Computed values

| Compound | Space group | Case | Method | Remark | Result | experiment |
|---|---|---|---|---|---|---|
| HgBe4Se4Te | No. 44 | - | DFT (PBEsol) | - | transverse elastic wave velocity in the polycrystal 2.584 km/s; Debye temperature from elastic wave velocities 315.6 K | - |
| Sb4SeTe5 | C2/m | - | HSE06+D3(BJ) | - | calculated VBM–CBM gap 0.29 eV | - |
| Na3AsSe4 | I-42m | on the lattice of Na3SbSe4 | r2SCAN meta-GGA | - | static εr 6.9 | - |
| ScNb2Pt6Ni3 | No. 12 | - | r2SCAN meta-GGA | - | volume per atom 14.6 A^3/atom | - |
| Cs2KCo3Se6 | No. 12 | under biaxial strain of +1.2% in the (100) plane | r2SCAN meta-GGA | - | calculated minimum direct band gap 1.029 eV | - |
| tetragonal MnN | - | under uniaxial strain of +3% in the [110] direction | WC | - | magnetic moment per atom 0.00 μB/atom | - |
| MgNbRh2 | P4/mmm | - | r2SCAN meta-GGA | without LO-TO splitting | highest-frequency Γ mode without LO–TO splitting 308 1/cm | - |
| Ag2Zn3Al | No. 166 | - | DFT (PBEsol) | - | lowest optical phonon frequency at Γ (imaginary shown as negative) -44.56 1/cm | - |
| c-Zr3N4 | No. 220 | under biaxial strain of -1% in the (001) plane | r2SCAN meta-GGA | - | volume per atom 11.0 A^3/atom | unstrained Zr3N4 (I-43d): volume 10.94 Å³/atom (diffraction) |
| Pd2AuCu3 | P4/mmm | - | DFT-LDA | - | ΔHf -0.11 eV atom⁻¹ | - |
| Rb2ScInI4Br2 | No. 2 | - | r2SCAN meta-GGA | - | mass per unit volume 3.931 g/cm^3; mean nearest-neighbour (NN) spacing 2.982 Å; unit-cell parameter a 7.778 Å; cell parameter along the b axis 8.208 Å; unit cell dimension c 8.506 Å; average distance between each I atom and its closest neighbour 2.926 Å | - |
| MgZn2SeTe2 | P3m1 | +2.4% uniaxial strain along [0001] | r2SCAN meta-GGA | - | ΔE vs. the undeformed cell 3.822 meV per atom; uniaxial stress (+ tensile, − compressive) 1.851 GPa | - |
| Mn2CoSn | No. 216 | under uniaxial strain of -2.4% in the [111] direction | DFT (PBEsol) | doubtful | magnetic moment per atom 0.75 μB/atom | unstrained Mn2CoSn (F-43m): saturation moment per atom 0.745 μB (polycrystal, 5 K, SQUID) |
| MgNbVO2F8 | No. 8 | under uniaxial strain of +3.6% in the [100] direction | r2SCAN+D3(BJ) | without LO-TO splitting | highest-frequency Γ mode without LO–TO splitting 1121 1/cm | - |
| MgSc2HfN4 | No. 10 | - | rVV10 | doubtful: it includes the strain energy of another functional's geometry | ΔHf -1.77 eV atom⁻¹ | - |
| HfPtS4 | No. 164 | - | r2SCAN+D3(BJ) | - | calculated VBM–CBM gap 0.95 eV | - |
| ordered GaBr0.25Cl0.75 | No. 8 | - | HSE06+D3(BJ) | doubtful: it relaxed to a cell whose proportions differ from the given one's by over 8% | direction-averaged hole mass mh (harmonic mean) 0.245 m0; formation energy referenced to the Cmcm phases of GaCl and GaBr 2.030 meV per atom | - |
| Ta3ZrC4 | Pmmm | - | SOGGA | - | volume per atom 11.3 A^3/atom | - |
| RbNiAsF6 | No. 143 | lattice parameters set to RbNiSbF6 values | optPBE-vdW | - | highest spin magnetic moment among all atomic sites 1.661 Bohr magnetons | - |
| LaRuIrB2 | I-4m2 | on the lattice of LaRuCoB2 | HSE06 hybrid DFT | - | near-Fermi-level density of states (DOS, window half-width ≈ 0.2 eV) 0.188 states/eV per atom | - |
| hcp Hf | - | under biaxial strain of +1% in the (10-10) plane | r2SCAN meta-GGA | - | unit cell dimension c 5.090 Å; mass per unit volume 13.11 g/cm^3; mean nearest-neighbour (NN) spacing 3.144 Å; shortest Hf–neighbor distance in the first coordination shell 3.144 Å; d_max from Hf to its first coordination shell 3.231 Å; ε⊥ (normal to the (10-10) plane) -0.721 % | unstrained Hf (hcp, P63/mmc): a = 3.195, c = 5.055 Å; unstrained Hf (hexagonal, P63/mmc): density 13.31 g/cm³ (298 K) |
| Ir2Si | Fm-3m | - | PET-OMat-S (machine-learned potential) | - | Voigt–Reuss–Hill shear modulus 39.17 GPa; VRH Young's modulus 111.8 GPa; ν_VRH 0.426; vL (polycrystal) 4.492 km/s; transverse elastic wave velocity in the polycrystal 1.608 km/s; Debye temperature from elastic wave velocities 220.2 K | - |
| Fe6Sn3SiGe2 | No. 71 | - | TM | doubtful: it includes the strain energy of another functional's geometry | ΔHf 0.03 eV atom⁻¹ | - |
| Sc3Ir3Co3Al2In | No. 44 | - | PET-OMat-S (machine-learned potential) | - | Voigt–Reuss–Hill shear modulus 75.49 GPa; VRH Young's modulus 196.2 GPa; maximum zone-centre phonon frequency ω_max of the modelled cell 317.0 1/cm; formation energy referenced to the F-43m phases of ScIrCoAl and ScIrCoIn 3.155 meV per atom; ν_VRH 0.299; vL (polycrystal) 5.196 km/s | - |
| CrCu5 | No. 65 | - | HSE06 hybrid DFT | not the ground state | magnetic moment per atom 0.74 μB/atom | - |
| Al2Ga2GeSb2Te | No. 5 | - | WC | doubtful: it includes the strain energy of another functional's geometry | formation energy referenced to the I-42m phases of Ga4GeSb2Te and Al4GeSb2Te 2.554 meV per atom | - |
| PdNiGe | No. 129 | uniaxial [110] strain of +1.5%, laterally clamped | DFT (PBEsol) | - | near-Fermi-level density of states (DOS, window half-width ≈ 0.2 eV) 0.172 states/eV per atom; ΔE vs. the undeformed cell 2.579 meV per atom; uniaxial stress (+ tensile, − compressive) 4.019 GPa | - |
| NiIn2SnBi | No. 156 | - | DFT (PBEsol) | - | c33 75.07 GPa; c44 34.74 GPa; ν_VRH 0.353; vL (polycrystal) 3.172 km/s; transverse elastic wave velocity in the polycrystal 1.511 km/s; Debye temperature from elastic wave velocities 175.1 K | - |
| WO3 | No. 57 | under uniaxial strain of +0.75% in the [100] direction | r2SCAN meta-GGA | - | volume per atom 14.0 A^3/atom | unstrained WO3 (P21/c): volume 13.24 Å³/atom (diffraction) |
| 1T-PtS2 | - | (10-10) biaxial strain, ε∥ = +3%, ε⊥ = 0 | SevenNet-l3i5+D3(BJ) (machine-learned potential) | - | lowest optical phonon frequency at Γ (imaginary shown as negative) 229.5 1/cm | - |
| KNa5H4F2 | No. 65 | - | r2SCAN+D4 | - | ΔHf -1.15 eV atom⁻¹ | - |
| CsPbCO3F | No. 187 | (0001) biaxial strain, ε∥ = +1.5%, ε⊥ = 0 | r2SCAN meta-GGA | - | ΔE vs. the undeformed cell 2.861 meV per atom; mean in-plane stress (negative in compression) 1.620 GPa | - |